{"compound": "α-dicobalt silicide", "method": "OFR2", "calculated energy band gap [eV]": 0.00, "experiment": "band gap = 0 eV (metallic, no gap)"}
{"compound": "Mn2Fe5", "space_group": "P-1", "method": "r2SCAN meta-GGA", "calculated energy band gap [eV]": 0.00}
{"compound": "Sr2CdTeO6", "space_group": "P21/c", "method": "HSE06 hybrid DFT", "calculated energy band gap [eV]": 3.57, "experiment": "band gap = 3.8 eV (powder, diffuse reflectance)"}
{"compound": "MgCaBaAs2", "space_group": "Cmc2_1", "method": "r²SCAN+rVV10", "calculated energy band gap [eV]": 0.97}
{"compound": "K2NiF4-type distrontium titanate", "method": "an optimally tuned hybrid with spin-orbit coupling", "calculated energy band gap [eV]": 4.04, "experiment": "band gap = 3.52 eV (powder, 295 K, diffuse reflectance)"}
{"compound": "In2O5P", "space_group": "P-1", "method": "DD-RSH-CAM with spin-orbit coupling", "calculated energy band gap [eV]": 4.31}
{"compound": "BeYCsTe3", "space_group": "Cmcm", "method": "DD-r²SCANH with spin-orbit coupling", "calculated energy band gap [eV]": 2.30}
{"compound": "NaSbF6", "space_group": "Fm-3m", "method": "r2SCAN meta-GGA", "calculated energy band gap [eV]": 6.26}
{"compound": "C2S7Cl6", "space_group": "P-1", "method": "HSE06 hybrid DFT", "calculated energy band gap [eV]": 3.88}
{"compound": "glaserite-type K3Na(SeO4)2", "space_group": "P-3m1", "method": "r2SCAN meta-GGA", "calculated energy band gap [eV]": 4.70}
{"compound": "telluronevskite (Bi3TeSe2)", "method": "HSE06 hybrid DFT", "calculated energy band gap [eV]": 0.00}
{"compound": "Rb3Te2S", "space_group": "P-62m", "method": "HSE06 hybrid DFT", "calculated energy band gap [eV]": 1.18}
{"compound": "LiSrAsO4", "space_group": "P61", "method": "r2SCAN meta-GGA", "calculated energy band gap [eV]": 4.90}
{"compound": "ferroelectric lithium metaniobate", "space_group": "R3c", "method": "HSE06 hybrid DFT", "calculated energy band gap [eV]": 5.03, "experiment": "band gap = 3.97 eV (optical absorption edge)"}
{"compound": "Cd2ZnS3", "space_group": "Cmc21", "method": "HSE06 hybrid DFT", "calculated energy band gap [eV]": 2.50}
{"compound": "potassium ruthenate(VI) (K2RuO4)", "space_group": "Pnma", "method": "HSE06 hybrid DFT", "calculated energy band gap [eV]": 2.63}
{"compound": "AlNi3Ca3", "space_group": "Cmcm", "method": "r2SCAN meta-GGA", "calculated energy band gap [eV]": 0.00}
{"compound": "SnBeCu2Se4", "space_group": "I-4", "method": "DD-r²SCANH with spin-orbit coupling", "calculated energy band gap [eV]": 0.96}
{"compound": "NaCsS", "space_group": "P4/nmm", "method": "r2SCAN meta-GGA", "calculated energy band gap [eV]": 3.09}
{"compound": "HfWO4", "space_group": "P2/c", "method": "HSE06 hybrid DFT", "calculated energy band gap [eV]": 1.28}
{"compound": "chalcopyrite cadmium germanium diarsenide", "space_group": "I-42d", "method": "r²SCAN+rVV10", "calculated energy band gap [eV]": 0.16, "experiment": "band gap = 0.53 eV"}
{"compound": "Sc2RbF7", "space_group": "Cmmm", "method": "HSE06 hybrid DFT", "calculated energy band gap [eV]": 8.33}
{"compound": "ordered SnTe0.75Se0.25", "space_group": "P2/c", "method": "HSE06 with spin-orbit coupling", "calculated energy band gap [eV]": 0.14}
{"compound": "Al2Ag2Te3S", "space_group": "C2", "method": "HSE06+D3", "calculated energy band gap [eV]": 2.25}
{"compound": "Si2BP", "space_group": "I-42d", "method": "HSE06 hybrid DFT", "calculated energy band gap [eV]": 0.95}
{"compound": "orthophosphoric acid (H3PO4)", "space_group": "R3", "method": "HSE06 hybrid DFT", "calculated energy band gap [eV]": 8.05}
{"compound": "NbCsB2O6", "space_group": "Pmn2_1", "method": "HSE06 hybrid DFT", "calculated energy band gap [eV]": 5.09}
{"compound": "Na2SO4", "space_group": "Pnma", "method": "HSE06 hybrid DFT", "calculated energy band gap [eV]": 7.19}
{"compound": "Ga3PdCa2", "space_group": "Imm2", "system": "no spin", "method": "r2SCAN meta-GGA", "calculated energy band gap [eV]": 0.00}
{"compound": "In4Ni4Sr3", "space_group": "I-43m", "method": "DFT-LDA", "calculated energy band gap [eV]": 0.00}
{"compound": "NbTe4", "space_group": "P4/mcc", "method": "r²SCAN+rVV10", "calculated energy band gap [eV]": 0.00, "experiment": "band gap = 0 eV (metallic, no gap)"}
{"compound": "LiBaP3O9·3H2O", "space_group": "P-1", "system": "start: r²SCAN", "method": "GW (G0W0 from r²SCAN)", "calculated energy band gap [eV]": 9.26}